Q: What does GGA-PBEsol give for Pt (Fm-3m)?
A: The V/N is 15.0 Å3/atom.
Experiment gives it a volume of 15.08 Å³/atom (diffraction).

Q: What does Stillinger-Weber (force field) give for rhombohedral ordered Cd0.75Zn0.25S0.75Te0.25 (R3m, rhombohedral)?
A: The K_0 is 62 GPa.

Task: estimate the PET-OMAD-S (machine-learned potential) result for monoclinic CSi5 (P2/m, monoclinic) (remark: without LO-TO splitting).
Answer: ω_max(Γ) 825 cm⁻¹

Q: What does r²SCAN give for trigonal ordered Sc1.5In0.5YN3 (P3m1, trigonal)?
A: The enthalpy of formation is -1.69 eV atom⁻¹.

Q: What does revPBE0 give for Sn3CdSSe3 (R3m)?
A: The computed direct band gap is 0.998 eV.

Task: estimate the AM05 result for orthorhombic FePt (iron platinum) (Amm2, orthorhombic).
Answer: computed energy band gap 0.00 eV
In the lab, FePt (P4/mmm) shows a band gap of 0 eV (metallic, no gap).

Q: What does LDA give for PbGe4C (P3m1) (on the lattice of SnGe4C)?
A: The average DOS within approximately ±0.2 eV of the Fermi level is 0.251 states/eV per atom.

Q: What does r2SCAN+SOC give for trigonal MoPd2Au2 (P-3m1, trigonal)?
A: The average DOS within approximately ±0.2 eV of the Fermi level is 0.756 states/eV per atom.

Task: estimate the HSE06 result for Bi3O4Cl (P4/mmm) (on the lattice of Bi3O4Br).
Answer: computed direct band gap 2.641 eV

Q: What does r2SCAN+D3(BJ) give for triclinic PI3 (phosphorus(III) iodide) (P-1, triclinic)?
A: The enthalpy of formation is -0.31 eV atom⁻¹.
Experimentally, PI3 (P63) has a formation enthalpy of -10.9 kcal/mol (298 K, relative to white phosphorus).

Task: estimate the r²SCAN result for tetragonal TaPdAl (I4mm, tetragonal).
Answer: phonon-limited in-plane resistivity ρ_ab at 300 K 14.71 micro-ohm cm, phonon-induced electrical resistivity in the c direction at 300 K 15.40 micro-ohm cm, electron-phonon coupling strength λ 0.256 and electron mean free path λ (300 K) 13.89 nm

Task: estimate the LDA result for MgCu4Sn (F-43m) (+2% biaxial strain in the (001) plane).
Answer: average DOS within approximately ±0.2 eV of the Fermi level 0.151 states/eV per atom, E_strain 6.625 meV/atom and mean in-plane stress σ_∥ (positive = tensile) 3.859 GPa

Task: estimate the rVV10 result for tetradymite (Bi2Te2S) (R-3m) (-1% uniaxial strain along [11-20]).
Answer: computed direct band gap 0.181 eV
When unstrained Bi2Te2S (R-3m) is measured, the band gap is 0.22 eV (polycrystal, from the Seebeck coefficient against temperature).

Q: What does WC give for monoclinic Ti2NbV2Fe (C2/m, monoclinic)?
A: The average DOS within approximately ±0.4 eV of the Fermi level is 1.020 states/eV per atom.

Task: estimate the r²SCAN result for monoclinic Cd2Si2P3Bi (C2, monoclinic).
Answer: directionally averaged hole effective mass (harmonic mean) 0.174 m_0

Q: What does GGA-PBEsol give for wolframite-type ScNbO4 (P2/c) (-1% uniaxial strain along [001])?
A: The E_strain is 0.735 meV/atom and the uniaxial tensile stress (negative in compression) is -2.036 GPa.